Simulation summary

r²SCAN run on trirutile Ta2ZnO6 finished: BTE-calculated LTC along the a axis at 300 K using r2SCAN = 4.60 W/mK, b-axis κl at T = 300 K obtained by solving the BTE with the r²SCAN functional = 4.60 W/mK, c-axis κ_lat at 300 K from first-principles Boltzmann transport (r²SCAN) = 4.05 W/mK, κ-weighted median phonon MFP (r2SCAN, BTE, 300 K) = 11.9 nm, average lattice thermal conductivity κL at 300 K without isotope scattering (Boltzmann transport equation, r2SCAN) = 4.44 W/mK, r2SCAN BTE 4ph share of heat-carrying phonon scattering at T = 300 K = 14.7 %
r²SCAN run on RhGeTe (Pbca) finished: BTE-calculated LTC along the a axis at 300 K using r2SCAN = 13.84 W/mK, b-axis κl at T = 300 K obtained by solving the BTE with the r²SCAN functional = 11.59 W/mK, c-axis κ_lat at 300 K from first-principles Boltzmann transport (r²SCAN) = 9.19 W/mK, κ-weighted median phonon MFP (r2SCAN, BTE, 300 K) = 66.5 nm, average lattice thermal conductivity κL at 300 K without isotope scattering (Boltzmann transport equation, r2SCAN) = 12.32 W/mK, r2SCAN BTE 4ph share of heat-carrying phonon scattering at T = 300 K = 3.4 %
r2SCAN+rVV10 run on MgAg2SiSe4 (I-42m) finished: BTE-calculated LTC along the a axis at 300 K using r2SCAN = 0.75 W/mK, b-axis κl at T = 300 K obtained by solving the BTE with the r²SCAN functional = 0.75 W/mK, c-axis κ_lat at 300 K from first-principles Boltzmann transport (r²SCAN) = 0.46 W/mK, κ-weighted median phonon MFP (r2SCAN, BTE, 300 K) = 3.5 nm, average lattice thermal conductivity κL at 300 K without isotope scattering (Boltzmann transport equation, r2SCAN) = 0.66 W/mK, r2SCAN BTE 4ph share of heat-carrying phonon scattering at T = 300 K = 31.6 %
r2SCAN+rVV10 run on MgSi2P2Cl2 (R3m) finished: BTE-calculated LTC along the a axis at 300 K using r2SCAN = 45.87 W/mK, b-axis κl at T = 300 K obtained by solving the BTE with the r²SCAN functional = 45.87 W/mK, c-axis κ_lat at 300 K from first-principles Boltzmann transport (r²SCAN) = 1.00 W/mK, κ-weighted median phonon MFP (r2SCAN, BTE, 300 K) = 112.2 nm, average lattice thermal conductivity κL at 300 K without isotope scattering (Boltzmann transport equation, r2SCAN) = 32.01 W/mK, r2SCAN BTE 4ph share of heat-carrying phonon scattering at T = 300 K = 9.0 %
r2SCAN+rVV10 run on ordered In0.25Al0.75Sb (P-43m) finished: BTE-calculated LTC along the a axis at 300 K using r2SCAN = 20.96 W/mK, b-axis κl at T = 300 K obtained by solving the BTE with the r²SCAN functional = 20.96 W/mK, c-axis κ_lat at 300 K from first-principles Boltzmann transport (r²SCAN) = 20.96 W/mK, κ-weighted median phonon MFP (r2SCAN, BTE, 300 K) = 299.5 nm, average lattice thermal conductivity κL at 300 K without isotope scattering (Boltzmann transport equation, r2SCAN) = 21.22 W/mK, Γ_4ph/Γ_total of heat-carrying phonons (r2SCAN+vdW, 300 K) = 16 %
r²SCAN run on rock-salt InN (Fm-3m) finished: BTE-calculated LTC along the a axis at 300 K using r2SCAN = 14.48 W/mK, b-axis κl at T = 300 K obtained by solving the BTE with the r²SCAN functional = 14.48 W/mK, c-axis κ_lat at 300 K from first-principles Boltzmann transport (r²SCAN) = 14.48 W/mK, κ-weighted median phonon MFP (r2SCAN, BTE, 300 K) = 55.8 nm, average lattice thermal conductivity κL at 300 K without isotope scattering (Boltzmann transport equation, r2SCAN) = 14.50 W/mK, four-phonon contribution to the total scattering rate of heat-carrying phonons at 300 K (r2SCAN) = 10 % [expt.: InN (P63mc): thermal conductivity = 120 W/(m K) (295 K)]
r²SCAN run on RbGaSi7P2 (Pm) finished: BTE-calculated LTC along the a axis at 300 K using r2SCAN = 10.62 W/mK, b-axis κl at T = 300 K obtained by solving the BTE with the r²SCAN functional = 14.82 W/mK, κ-weighted median phonon MFP (r2SCAN, BTE, 300 K) = 27.4 nm, average lattice thermal conductivity κL at 300 K without isotope scattering (Boltzmann transport equation, r2SCAN) = 9.60 W/mK, r2SCAN BTE 4ph share of heat-carrying phonon scattering at T = 300 K = 6.9 %, largest eigenvalue of κ_lat (r2SCAN, phonon BTE, T = 300 K) = 14.82 W/mK
r2SCAN+rVV10 run on DyCsSb2Te5 (Pnma) finished: BTE-calculated LTC along the a axis at 300 K using r2SCAN = 0.60 W/mK, b-axis κl at T = 300 K obtained by solving the BTE with the r²SCAN functional = 1.13 W/mK, c-axis κ_lat at 300 K from first-principles Boltzmann transport (r²SCAN) = 0.33 W/mK, κ-weighted median phonon MFP (r2SCAN, BTE, 300 K) = 13.4 nm, average lattice thermal conductivity κL at 300 K without isotope scattering (Boltzmann transport equation, r2SCAN) = 0.69 W/mK, r2SCAN BTE 4ph share of heat-carrying phonon scattering at T = 300 K = 8.0 %